Crystal  Symmetry  measured  Method  Remark  Result
BaMn2Sb2  I4/mmm  ordered moment 3.83 μB (for Mn, at 6 K, by neutron diffraction, on a single crystal)  SCAN  -  local spin moment on Mn 4.12 μ_B
Mn2Sc Laves phase  -  -  PBE+D3  -  local spin moment on Mn 1.34 μ_B
B20 MnSi  P213  ordered moment 0.4 μB (cubic B20, for Mn, helimagnetic ordered state)  PBE+D3  -  local spin moment on Mn 0.95 μ_B
pyrite-type MnS2  -  ordered moment 5 μB (pyrite, for Mn)  B3LYP  -  local spin moment on Mn 4.42 μ_B
vuorelainenite (V2MnO4)  -  ordered moment 4.2 μB (for Mn, roughly, at 5 K, by neutron diffraction, on a powder), ordered moment 1.3 μB (for V, roughly, at 5 K, by neutron diffraction, on a powder)  r²SCAN+U  -  local spin moment on Mn 4.02 μ_B; local spin moment on V 1.51 μ_B
L21 GaVMn2  -  ordered moment 1.28 μB (for Mn, with roughly 8% anti-site disorder, at 6 K, by neutron diffraction), ordered moment 0.71 μB (for V, 295 K, neutron diffraction at room temperature)  B3LYP  -  local spin moment on Mn 3.83 μ_B; local spin moment on V 2.38 μ_B
MnB4  #14  -  MS2  -  local spin moment on Mn 0.45 μ_B
MnPb2O4  #114  -  SCAN  -  local spin moment on Mn 2.37 μ_B
Nb2Mn4O9  #165  ordered moment 5 μB (trigonal, for Mn, 4.2 K)  PBE  -  local spin moment on Mn 3.96 μ_B
Mn2BaAs2  #139  ordered moment 3.88 μB (tetragonal ThCr2Si2-type, for Mn, 10 K, neutron powder diffraction)  revPBE  -  local spin moment on Mn 3.54 μ_B
Al2Mn3Si3O12 garnet  -  -  vdW-DF-cx  -  local spin moment on Mn 4.24 μ_B
ZnMn2As2  #164  -  AM05  -  local spin moment on Mn 2.80 μ_B
orthorhombic perovskite MnNaF3  -  -  HSEsol  -  local spin moment on Mn 4.22 μ_B
calcite-type MnCO3  -  ordered moment 5 μB (calcite, for Mn)  r²SCAN0  -  local spin moment on Mn 4.34 μ_B
hausmannite (Mn3O4)  -  ordered moment 4.34 μB (hausmannite, for Mn, 4.7 K, tetrahedral A site)  LAK  -  local spin moment on Mn 4.00 μ_B
spinel Fe2MnO4  #227  ordered moment 4.6 μB (spinel, powder, for Mn, 4.2 K, mean over tetrahedral A site, about 81% Mn, rest Fe, neutron diffraction), ordered moment 4.6 μB (spinel, for Fe, 4.2 K, octahedral B-site average, about 90% Fe, rest Mn, neutron diffraction)  PBEsol  -  local spin moment on Mn 2.83 μ_B; local spin moment on Fe 3.51 μ_B
tetragonal Mn2B  I4/mcm  -  revPBE+D3  -  local spin moment on Mn 1.06 μ_B; local spin moment on B 0.00 μ_B
Sn2Mn  #140  ordered moment 2.33 μB (tetragonal, for Mn, 4.2 K)  PBEsol  -  local spin moment on Mn 2.27 μ_B
tetragonal Mn2Sb  #129  ordered moment 2.13 μB (single crystal, for Mn, single-crystal neutron diffraction extrapolated to 0 K)  B3LYP  -  local spin moment on Mn 4.50 μ_B
MnCu6La4S10  #2  -  rev-vdW-DF2  -  local spin moment on Mn 4.13 μ_B
MnBr2  #164  ordered moment 5 μB (CdI2 type, for Mn)  B3LYP  it relaxed far from the starting structure  local spin moment on Mn 4.55 μ_B
half-Heusler MnPtSn  F-43m  ordered moment 3.52 μB (cubic half-Heusler, for Mn, 2 K, powder neutron diffraction)  HSEsol  -  local spin moment on Mn 4.33 μ_B
Cu2MnIn  Fm-3m  -  revPBE  -  local spin moment on Mn 3.75 μ_B
Mn2BiO5  #55  -  SCAN  -  local spin moment on Mn 3.13 μ_B